Formula	Symmetry	System	experiment	Functional	Remark	Result
YPd<sub>2</sub>Al	P6<sub>3</sub>/mmc, no. 194	-	-	r2SCAN meta-GGA	-	energy of formation -0.96 eV/atom
CsB<sub>2</sub>F<sub>7</sub>	Fdd2, no. 43	-	-	DFT (PBE)	-	density 2.18 g/cm³; energy above competing phases 19 meV/atom; cohesive energy 5.07 eV/atom
IrSeI	F-43m	-	-	r²SCAN+rVV10	-	volume 26.7 Å³/atom
BaCrBr4	I4/mcm	-	-	r²SCAN+rVV10	-	computed band gap 1.75 eV
Sr<sub>2</sub>EuBiO<sub>6</sub>	R-3, no. 148	-	-	the free ion's multiplets	-	free f ion's effective moment at 300 K 3.1 μB
LiScSi<sub>2</sub>O<sub>6</sub> clinopyroxene	C2/c, no. 15	-	volume = 11.02 Å³/atom (diffraction)	r2SCAN meta-GGA	-	volume 11.1 Å³/atom
Bi<sub>2</sub>O<sub>3</sub>	Pnma, no. 62	-	Bi2O3 (β, tetragonal, P-421c): band gap = 2.58 eV	DFT (PBE)	-	computed least direct gap 1.53 eV
SrCaSb	Pnma, no. 62	-	-	r²SCAN+rVV10	-	net moment 0.33 μB/atom
HgSb<sub>2</sub>Se<sub>4</sub>	C2/m, no. 12	-	-	HSE06 hybrid DFT	-	computed band gap 1.18 eV
CaFe2O4-type NaV<sub>2</sub>O<sub>4</sub>	-	-	-	r²SCAN+U	-	largest atomic moment 1.41 μB; magnetisation 0.49 T; lead of parallel spins over the best other order 9 meV per magnetic atom
Zr2In	P63/mmc	-	-	the RPA on formation and cohesion (on PBEsol's orbitals)	from hcp Zr and fcc In	formation energy by the RPA -0.32 eV per atom
wurtzite MnO	P6<sub>3</sub>mc, no. 186	-	-	r²SCAN+U	-	net moment per magnetic atom with spins free to turn 0.00 μB
RaBaF<sub>4</sub>	R-3m, no. 166	-	-	r2SCAN meta-GGA	-	energy of formation -4.13 eV/atom
InSeCl	P-3m1	-	-	HSE06 hybrid DFT	-	computed least direct gap 2.40 eV
Ni4N	Pm-3m	-	-	DFT (PBEsol)	-	largest atomic moment 0.64 μB; magnetisation 0.32 T; size of the spin polarisation at Fermi level 40 %; lead of parallel spins over the best other order 33 meV per magnetic atom
LiMnVF<sub>6</sub>	P4<sub>2</sub>nm, no. 102	-	volume = 11.72 Å³/atom (293 K, diffraction)	DFT (PBE)	-	volume 12.1 Å³/atom
AgAuF<sub>6</sub>	Ia-3, no. 206	-	-	an optimally tuned hybrid with spin-orbit coupling	-	computed band gap 2.09 eV
Na3LaI3Br3	R3	-	-	r²SCAN+rVV10	-	net moment 0.00 μB/atom
Mg<sub>4</sub>Mn<sub>2</sub>TiO<sub>8</sub>	I4/mmm, no. 139	-	-	r²SCAN+U	-	energy of formation -2.77 eV/atom
KRu<sub>2</sub>P<sub>2</sub>	I4/mmm, no. 139	-	-	r²SCAN+rVV10	-	net moment 0.00 μB/atom
BaLaMn<sub>2</sub>O<sub>6</sub>	Fm-3m, no. 225	-	BaLaMn2O6 (A-site ordered perovskite, tetragonal, P4/mmm): saturation moment per atom = 0.6 μB (in 5 T field, magnetization)	r2SCAN meta-GGA	-	largest atomic moment 3.00 μB; magnetisation 0.69 T; size of the spin polarisation at Fermi level 100 %; lead of parallel spins over the best other order 21 meV per magnetic atom
NiSeO3·H2O	Ama2	-	-	r²SCAN+U	-	largest atomic moment 1.71 μB; magnetisation 0.00 T; lead of parallel spins over the best other order -8 meV per magnetic atom
LaTiTaO6	Pna21	-	-	r2SCAN meta-GGA	-	computed least direct gap 3.45 eV
MnFeCrS<sub>4</sub>	Imma, no. 74	transition: Curie	-	r²SCAN fit to orders, Monte Carlo	-	Curie temperature by the fit to orders 907 K